According to LDA, monoclinic strontium zinc tungstate (+2% biaxial strain in the (001) plane) has a length of lattice vector a of 5.672 angstrom, a cell parameter along the b axis of 5.659 angstrom, a lattice constant c of 9.532 angstrom, a crystallographic density Dx of 7.020 g/cm³, a mean nearest-neighbor separation of 2.044 angstrom and a shortest center-to-vertex distance in the O coordination polyhedron of 1.912 angstrom. When Sr2ZnWO6 (P21/c) is measured, a = 5.63, b = 5.606 Å (powder X-ray diffraction, on the paper's own axes).

At the PBEsol level, ordered W₀.₅Mo₀.₅O₃ (space group P4/n) shows a length of lattice vector a of 5.211 angstrom, a lattice constant c of 7.941 angstrom, a crystallographic density Dx of 5.788 g/cm³, a mean nearest-neighbor separation of 1.816 angstrom, a shortest center-to-vertex distance in the Mo coordination polyhedron of 1.731 angstrom and a largest Mo–ligand distance in the first coordination shell of 1.891 angstrom.

According to PBEsol, Pb₂TiSnO₆ (space group P4/mmm) has a length of lattice vector a of 5.645 angstrom, a lattice constant c of 4.016 angstrom, a crystallographic density Dx of 8.786 g/cm³, a mean nearest-neighbor separation of 2.139 angstrom, a shortest center-to-vertex distance in the O coordination polyhedron of 1.944 angstrom and a largest O–ligand distance in the first coordination shell of 2.047 angstrom.

According to PBE, ordered Ge₀.₈₁₂₅Si₀.₁₈₇₅ (space group Cm) has a length of lattice vector a of 26.44 angstrom, a cell parameter along the b axis of 4.041 angstrom, a lattice constant c of 6.982 angstrom, a crystallographic density Dx of 4.595 g/cm³, a mean nearest-neighbor separation of 2.459 angstrom and a ∠(a, c) of the conventional cell of 94.96 °.